Simulation summary

We ran CHGNet 0.3.0 (machine-learned potential) on stannic oxide (P6₂22) (remark: doubtful: it relaxed to a cell whose proportions differ from the given one's by over 8%) and found that its cell volume per atom is 23 Å³ per atom. Experiment gives SnO2 (P42/mnm) a volume of 11.92 Å³/atom (diffraction).
When ordered BaZr₀.₅Ti₀.₅O₃ (Amm2) is calculated with DFT-PBEsol, the cell volume per atom is 14 Å³ per atom.
We ran PET-OMat-S (machine-learned potential) on ordered In₀.₅Ga₀.₅P₀.₅As₀.₅ (R3m) (uniaxial [0001] strain of +1.5%) and found that its cell volume per atom is 25 Å³ per atom.
When TiW3Co8 (P-4m2) is calculated with DFT-PBEsol, the cell volume per atom is 12 Å³ per atom.
When Zr₃Cu₄Pb₂ (P-62m) is calculated with DFT-PBEsol, the cell volume per atom is 18 Å³ per atom.
When ordered Zr₀.₅Ti₀.₅Si (Pmmm) (at a pressure of 3 GPa) is calculated with DFT-PBE, the cell volume per atom is 16 Å³ per atom.
We ran rev-vdW-DF2 on Hf₂Si₄C₃Ge₃ (P3m1) and found that its cell volume per atom is 16 Å³ per atom.
When Sr₂CuCl₄I₂ (I4/mmm) (at a pressure of 3 GPa) is calculated with DFT (r2SCAN) (remark: doubtful), the cell volume per atom is 29 Å³ per atom.
When RbSrLaTeO₆ (F-43m) (-0.8% biaxial strain parallel to (111)) is calculated with DFT-PBE (remark: doubtful: the cells may differ in a second way, such as a distortion that only some of them made, so their differences needn't come from the stated change), the cell volume per atom is 16 Å³ per atom.
When In₃ScO₆ (R3) is calculated with DFT-PBE, the cell volume per atom is 13 Å³ per atom.
We ran DFT-PBEsol on Sr₂PbTiO₆ (P4/mmm) and found that its cell volume per atom is 13 Å³ per atom.
When MnZn₃SeTe₃ (Amm2) is calculated with DFT-PBEsol, the cell volume per atom is 27 Å³ per atom.
We ran DFT (LDA) on SnSb₂Se₂Te₂ (R-3m) (+0.8% biaxial strain parallel to (0001)) and found that its cell volume per atom is 28 Å³ per atom.
When BaLaCo₂O₆ (P4/mmm) (+1% biaxial strain parallel to (001)) is calculated with MACE-MPA-0 (machine-learned potential), the cell volume per atom is 12 Å³ per atom.
When zirconium germanate (Pmc2₁) is calculated with rigid-ion Morse (force field) (remark: doubtful: it relaxed to a cell whose proportions differ from the given one's by over 8%), the cell volume per atom is 11 Å³ per atom. In experiments on ZrGeO4 (I41/a), the volume is 10.41 Å³/atom (diffraction).
We ran WC on BaPbSn2O6 (P4/mmm) and found that its cell volume per atom is 14 Å³ per atom.
When Sn2CGe (Pm) is calculated with optB88-vdW, the cell volume per atom is 21 Å³ per atom.
When trigonal Te (P3221) is calculated with PET-MAD-S 1.6 (machine-learned potential), the cell volume per atom is 36 Å³ per atom. As measured, it has a volume of 33.94 Å³/atom (diffraction).
We ran DFT-PBEsol on Cs₃CdCl₅ (I4/mcm) and found that its cell volume per atom is 35 Å³ per atom.
When Bi2VAsO8 (I-4) (-0.8% biaxial strain in the (110) plane) is calculated with DFT-PBE, the cell volume per atom is 13 Å³ per atom.
When MgZnSi2N4 (P21) is calculated with DFT-PBEsol, the cell volume per atom is 10 Å³ per atom.
When α-copper indium diselenide (uniaxial [001] strain of -1%) is calculated with DFT-PBE, the cell volume per atom is 25 Å³ per atom. As measured, unstrained CuInSe2 (I-42d) has a volume of 24.29 Å³/atom (diffraction).
When ordered Zr₀.₅Ti₁.₅NbN₃ (P4/mmm) is calculated with PET-MAD-S 1.6 (machine-learned potential), the cell volume per atom is 10 Å³ per atom.
When BaMgPt₆O₈ (Pm-3) is calculated with MACE-MPA-0 (machine-learned potential), the cell volume per atom is 13 Å³ per atom.
When selenium (Pm-3m) is calculated with r2SCAN+D3(BJ), the cell volume per atom is 22 Å³ per atom. In the lab, Se (P21/c) shows a volume of 29.25 Å³/atom (150 K, diffraction).
We ran DFT-PBEsol on ordered Hg₀.₅Zn₀.₅S₀.₅Se₀.₅ (P3m1) (-1.2% biaxial strain parallel to (10-10)) and found that its cell volume per atom is 24 Å³ per atom.
When ordered W₀.₅Mo₀.₅S₀.₂₅Se₁.₇₅ (Cm) (-1.5% biaxial strain parallel to (100)) is calculated with GFN1-xTB (tight binding), the cell volume per atom is 19 Å³ per atom.
When CuZnH₃ (Pm-3m) (at a pressure of 3 GPa) is calculated with DFT-PBEsol, the cell volume per atom is 8 Å³ per atom.
When LaScGaN₃ (P3m1) is calculated with PET-OMat-S (machine-learned potential), the cell volume per atom is 13 Å³ per atom.
When MoSTe (R3m) (+1.5% biaxial strain in the (0001) plane) is calculated with PBE+rVV10L, the cell volume per atom is 22 Å³ per atom.
We ran PET-OMat-S (machine-learned potential) on BaMnSn2 (I4/mmm) and found that its cell volume per atom is 32 Å³ per atom.
When Li₄MnFe₃O₈ (P-1) is calculated with PBE+U, the cell volume per atom is 9 Å³ per atom.